monoclinic Al2InAu6 (C2/c, No. 15) by r2SCAN meta-GGA => volume 18.4 A^3/atom
trigonal WSeS (P-3m1, No. 164) by HSE06 hybrid DFT => calculated E_gap 1.41 eV [lab value: WSeS (P3m1): optical gap = 1.9 eV (film, 1 layer, 0 K, photoluminescence)]
orthorhombic Fe10Sr10O27 (Pmm2, No. 25) by r2SCAN meta-GGA => compression modulus 145 GPa
monoclinic RuMg3La (P2_1/m, No. 11), (0 0 1) surface by the study of adsorption in BEEF-vdW (on RPBE's structures) => σ(E_ads) of OH from the BEEF-vdW ensemble 0.34 eV, BEEF-vdW ensemble uncertainty in the Cl adsorption energy 0.24 eV, σ_BEEF-vdW(ΔE_ads(Cl) − ΔE_ads(OH)) 0.13 eV
tetragonal NbPrNaKO5 (P4/nmm, No. 129) by r2SCAN meta-GGA => volume 15.3 A^3/atom
α-ZnP2O6 (C2/c) by r2SCAN meta-GGA => E_f -2.22 eV atom⁻¹ [lab value: ZnP2O6 (phase not stated): formation enthalpy = -497.9 kcal/mol (single crystal, 298.15 K)]
tetragonal Zn4Mg8Sr (I4/mmm, No. 139), (1 1 1) surface by r2SCAN meta-GGA => surface energy 0.81 J m-2
monoclinic CuAs2O6 (C2/m, No. 12), (0 0 1) surface by r²SCAN+U+rVV10 => ionization potential (IP) 7.80 eV
RbGe26Te27 (Fm-3m), no spin by HSEsol => E_f -0.06 eV atom⁻¹
YBiGeO5 (Pbca) by r2SCAN meta-GGA => compression modulus 109 GPa
rhombohedral Al2HgSe2 (R-3m, No. 166) by HSE06 hybrid DFT => calculated smallest direct band-gap energy Eg,dir 1.83 eV, calculated band gap with SOC 1.76 eV
orthorhombic Al4Ag4Y3 (Immm, No. 71), (0 1 1) surface by r2SCAN meta-GGA => surface energy 1.27 J m-2